Calculated properties

In the lab, C (graphene, P63/mmc) shows a work function of 4.6 eV (monolayer).
Task: estimate the HSE06 result for a freestanding sheet of carbon (space group R-3m, rhombohedral) (1L) (remark: doubtful).
Answer: work function φ 4.30 eV

Q: What does rev-vdW-DF2 give for the (11-20) surface of molybdenum phosphide (space group P-6m2, hexagonal) (thickness t = 9.6 Å)?
A: The DOS within ~0.2 eV of EF is 0.905 states/eV per atom.

Q: What does PBEsol give for cesium hexafluoroplatinate(IV) (space group Fm-3m, cubic)?
A: The CBM effective mass is 2.57 m_0.

Q: What does r²SCAN give for the (11-20) surface of Cd2Hg2SeTe3 (space group R3m) (6.9 Å film)?
A: The surface energy σ is 0.23 J m⁻².

Q: What does PET-OMAD-S (machine-learned potential) give for Ir4Cd (space group R-3m)?
A: The formation energy from the elements is 0.12 eV/atom.

Q: What does PBEsol give for the Al_Mg defect in ordered Mg0.5Zn0.5Cl2 (space group P-4m2, tetragonal) (1/4 substitution) (remark: doubtful: it includes the strain energy of another functional's geometry)?
A: The ΔE_sub is 2.71 eV.

Task: estimate the r²SCAN result for a (110)-oriented film of boron nitride (ca. 8 Å thick, outermost boron exchanged for aluminum).
Answer: E_vac − E_CBM 2.48 eV

Task: estimate the revTPSS result for the (11-20) surface of CdSnMoO6 (space group P312, trigonal) (thickness t = 5.3 Å).
Answer: E_vac − E_CBM 4.88 eV

Task: estimate the MACE-MPA-0 (machine-learned potential) result for NaLiCdSiO4 (space group Pmm2, orthorhombic).
Answer: V/N 11.2 Å3/atom

Q: What does PBE give for RuCuAl (space group Fmmm, orthorhombic)?
A: The a-axis length is 4.692 Å, the unit cell dimension b is 7.691 Å and the c-axis length is 9.128 Å.

Q: What does PBE give for the (111) surface of L12 Fe3Ge (thickness t = 4.2 Å)?
A: The surface energy σ is 1.56 J m⁻².

Q: What does PBE+D3(BJ) give for a sheet of rhombohedral Bi2Se3 (space group R-3m) (3 layers)?
A: The E_vac − E_CBM is 5.11 eV.

Task: estimate the LDA result for a freestanding sheet of TiIrBr6 (space group C2, monoclinic) (1L).
Answer: total magnetic moment per atom 0.12 μB per atom

Q: What does rev-vdW-DF2 give for beta-H2CoO2?
A: The DOS within ~0.2 eV of EF is 0.918 states/eV per atom, the spin polarization around the Fermi energy is -99.88 % and the largest on-site spin moment is 2.612 Bohr magnetons.

Task: estimate the PBE+D3(BJ) result for a freestanding sheet of TiSnS2Se2 (space group C2/m, monoclinic) (2L).
Answer: work function φ 5.87 eV

Task: estimate the LDA result for the Ge_As defect (site 2 of 3) in ordered In0.5Al0.5P0.5As0.5 (space group Pm, monoclinic) (1/6 substitution) (remark: doubtful: it includes the strain energy of another functional's geometry).
Answer: ΔE_sub 1.59 eV

Q: What does PBE give for the (110) surface of bismuth tantalate (space group I41/amd, tetragonal) (thickness t = 5.3 Å)?
A: The E_vac − E_CBM is 4.21 eV.

Q: What does PBEsol give for the Va_O^× defect (next to 3 Cd and 1 Zn) in CdZn2O3 (space group P63mc, hexagonal) (48-atom supercell, referenced to the pure elements)?
A: The defect formation enthalpy ΔHf is 2.00 eV.

Q: What does PET-OMat-S (machine-learned potential) give for CaY2Te2Se2 (space group P2/m, monoclinic)?
A: The formation energy from the elements is -1.71 eV/atom.

Task: estimate the r²SCAN result for the (100) surface of TiTaSi4 (space group C2/m, monoclinic) (thickness t = 20.4 Å).
Answer: mean NN distance 2.515 Å, film thickness (nucleus to nucleus) 19.00 Å and minimum interatomic distance 2.361 Å

Q: What does PBEsol give for the Co_Fe defect in Sc2BiFeO6 (space group R3, rhombohedral) (1/4 substitution)?
A: The a-axis length is 5.425 Å, the c-axis length is 14.19 Å, the average distance from the impurity site to the 6 nearest atoms is 2.050 Å and the atomic volume change ΔΩ/Ω0 is -0.279 %.

Task: estimate the r²SCAN result for the (11-20) surface of rhombohedral antimony (space group R-3m, rhombohedral) (thickness t = 6.6 Å).
Answer: E_vac − E_CBM 4.43 eV

Q: What does PBE0@PBE give for the Sn_Pt^× defect in Sn2PtS6 (space group P-3m1, trigonal) (supercell of 36 atoms)?
A: The calculated largest gap near EF is 2.014 eV and the calculated electronic gap between occupied and empty levels is 2.014 eV.

Measurements on Ti (P63/mmc) find a mean surface energy of 1.7 J/m².
Task: estimate the PBE result for the (0001) surface of hcp titanium (thickness t = 4.6 Å) (remark: doubtful: it includes the strain energy of another functional's geometry).
Answer: surface energy σ 1.90 J m⁻²